Q: What does PBEsol give for H(i)^0 in monoclinic InGa7As8 [#6] (supercell size: 32 atoms)?
A: The calculated E_LUMO − E_HOMO is 0.000 eV.

Q: What does optB88-vdW give for Cd(Ga) in orthorhombic Ti4GaN2 [#63] (1/6 substitution)?
A: The average DOS within approximately ±0.4 eV of the Fermi level is 0.482 states/eV per atom.

Q: What does r²SCAN+rVV10 give for a (100) slab of orthorhombic CrIr [#65] (slab thickness = 8.6 Å) (remark: doubtful: the run may have ended in a false, metastable or unconverged electronic or spin state)?
A: The net magnetic moment μ is 1.34 μB/atom.

Q: What does LDA give for a sheet of ZnPS3 [P-1] (1 layer)?
A: The electron affinity (EA) is 3.46 eV.

Q: What does rVV10 give for monoclinic Ga8TeSe5S2 [#6]?
A: The calculated widest DOS gap near the Fermi level EF is 0.445 eV and the calculated E_LUMO − E_HOMO is 0.445 eV.

Q: What does r²SCAN give for Y(Zr) (site 1 of 2) in orthorhombic Hf4Zr3Ti [#31] (1/12 substitution)?
A: The average DOS within approximately ±0.4 eV of the Fermi level is 0.941 states/eV per atom.

Q: What does HSE06 give for In(Ge) (site 2 of 2) in tetragonal La8PtGe5 [#82] (1/10 substitution) (remark: doubtful: it includes the strain energy of another functional's geometry)?
A: The substitution energy is 1.42 eV.

Q: What does r²SCAN+rVV10 give for a (001) slab of monoclinic Y2OS2 [#14] (slab thickness = 6.7 Å)?
A: The VBM depth below vacuum is 6.23 eV.

Q: What does r²SCAN give for a (100) slab of tetragonal HfNb2Si2 [#127] (slab thickness = 6.8 Å)?
A: The work function Φ is 4.09 eV.

Task: estimate the PBEsol result for V(Co)^0 in tetragonal Ti4CoZn3 [#123] (32 atoms per supercell, pure elements as reference).
Answer: formation enthalpy 1.73 eV

Q: What does PBEsol give for a (101) slab of tetragonal Fe8N [#139] (slab thickness = 16.5 Å)?
A: The average DOS within approximately ±0.2 eV of the Fermi level is 0.854 states/eV per atom, the spin polarization near EF is -18.88 % and the highest spin moment of any atom is 2.865 μ_B.

Q: What does r²SCAN give for Mg substituting for Hf (15-fold site) in Hf5Si3 [P63/mcm] (1 in 20)?
A: The substitution energy is 1.42 eV.

Q: What does PBEsol give for Ti substituting for V (site 2 of 2) in Sc3VO6 [R-3] (1 in 4)?
A: The average DOS within approximately ±0.4 eV of the Fermi level is 0.373 states/eV per atom, the spin polarization near EF is 80.80 %, the net magnetic moment of the simulation cell (spin only) is 7 μ_B and the highest spin moment of any atom is 1.783 μ_B.

Task: estimate the LDA result for Si(As) (site 1 of 2) in monoclinic TaNbAsP [#9] (1/8 substitution) (remark: doubtful: it includes the strain energy of another functional's geometry).
Answer: substitution energy 0.75 eV

Q: What does HSE06@PBE give for 2H-SnS2 [#164]?
A: The calculated direct band gap is 2.728 eV.
When it is measured, the smallest direct gap is 2.88 eV (optical measurement).

Task: estimate the r²SCAN result for monoclinic Fe4Si3Ge5 [#5].
Answer: transverse sound velocity vt of the polycrystalline aggregate 3.541 km s⁻¹ and Debye temperature derived from elastic moduli 468.4 K

Q: What does PBEsol give for orthorhombic Mo6Ag [#69] (remark: without LO-TO splitting)?
A: The maximum zone-center phonon frequency (no LO-TO splitting) is 263 1/cm.

Task: estimate the PBEsol result for a (100) slab of monoclinic Co2Pt [#12] (slab thickness = 7.7 Å).
Answer: average DOS within approximately ±0.2 eV of the Fermi level 1.167 states/eV per atom, spin polarization near EF -64.87 % and highest spin moment of any atom 2.017 μ_B

Q: What does HSE06 give for Bi substituting for Si in Co2HfSi2 [I4/mmm] (1 in 10)?
A: The substitution energy is 4.12 eV.

Task: estimate the PBEsol+DMFT result for monoclinic Nb2VS6 [#8].
Answer: largest screened d-shell local moment in the paramagnetic phase 0.923 μ_B, instantaneous d-shell moment (maximum over sites) 1.951 μ_B and quasiparticle mass enhancement 1.569

Task: estimate the r²SCAN result for cubic CuSbSe [#198].
Answer: Poisson's ratio νH in the Hill approximation 0.431

Task: estimate the HSEsol result for the (010) surface of CaAuBiSe3 [P21/m] (6.0 Å film).
Answer: VBM depth below vacuum 5.54 eV

Task: estimate the r²SCAN result for triclinic ZnGa2SeTe3 [#1].
Answer: bulk modulus K 37 GPa

Task: estimate the r²SCAN+D3(BJ) result for Bi(Mo) (site 2 of 2) in orthorhombic VMo2TaS8 [#25] (1/4 substitution) (remark: doubtful: the cells may be in different spin or electronic states, so their differences needn't come from the stated change).
Answer: average DOS within approximately ±0.4 eV of the Fermi level 0.382 states/eV per atom

Q: What does LDA give for a neutral B interstitial in YCu11Zn [P-1] (26-atom cell, from the pure elements) (remark: doubtful: it includes the strain energy of another functional's geometry)?
A: The formation enthalpy is 1.03 eV.

Task: estimate the r²SCAN result for O(B) in CrB-type NiB (with 8.33% oxygen).
Answer: average DOS within approximately ±0.4 eV of the Fermi level 0.358 states/eV per atom

Task: estimate the r²SCAN result for tetragonal Pt4Co [#87].
Answer: net magnetic moment μ 0.73 μB/atom

Q: What does HSEsol give for a (110) slab of perite (PbBiO2Cl) (slab thickness = 15.3 Å)?
A: The calculated bandgap energy is 3.20 eV.
Measurements on PbBiO2Cl (Cmcm) find an optical gap of 2.45 eV (at an unstated temperature, by diffuse reflectance, on a powder).

Q: What does SOGGA give for orthorhombic EuS2 [#71] (remark: doubtful: it includes the strain energy of another functional's geometry)?
A: The ΔEf is -1.49 eV per atom.

Q: What does r²SCAN give for La2Ru3CoGa4 [P-4m2]?
A: The unit-cell edge length a is 4.378 Å and the c-axis lattice parameter is 9.598 Å.

Q: What does r²SCAN give for triclinic LaIn2ScO6 [#1]?
A: The energy of mixing ΔE_mix (reference states: In3ScO6 and La3ScO6, both in space group R-3) is 39.85 meV per atom.

Task: estimate the SevenNet-0 (machine-learned potential) result for ZrMo2B4 [Immm].
Answer: bulk modulus K 261 GPa